[GGA-PBEsol] ordered Hf0.5Ti0.5N (R-3m, rhombohedral): formation enthalpy = -1.95 eV/atom
[PET-OMAD-S (machine-learned potential)] Al3P2Sb (P3m1, trigonal): polycrystalline shear modulus in the Voigt-Reuss-Hill approximation = 32.73 GPa, Young's modulus (Voigt–Reuss–Hill average) = 84.76 GPa, C11 = 113.8 GPa, C12 = 49.88 GPa, C13 = 38.75 GPa, C33 = 138.8 GPa
[r²SCAN] Al2CNZr4 (P-3m1, trigonal), cell parameters taken from Ti4Al2CN: density of states within about 0.2 eV of the Fermi energy = 0.378 states/eV per atom
[GGA-PBEsol] α-N2SZr2, biaxially strained by +3% in the (0001) plane: calculated minimum direct band gap = 1.397 eV
[r²SCAN] molybdenum phosphide (P-6m2, hexagonal), uniaxial [11-20] strain of -1.5%: intrinsic resistivity at 300 K = 10.9 μΩ·cm
[GGA-PBEsol] zinc-blende boron phosphide: κl,avg (300 K) = 505.4 W/(m K), average lattice thermal conductivity of the isotopically pure crystal at 300 K = 565.6 W/(m K) [experiment: thermal conductivity = 540 W/(m K)]
[HSE06@PBE] BeS2Zn (R3m, rhombohedral), uniaxial strain ∥ [0001]: +1.5%, transverse dimensions constant: calculated energy gap = 3.88 eV
[PBEsol+D3(BJ)] tetragonal rutile stannic oxide: atomic volume = 12.4 Å3/atom [experiment: volume = 11.92 Å³/atom (diffraction)]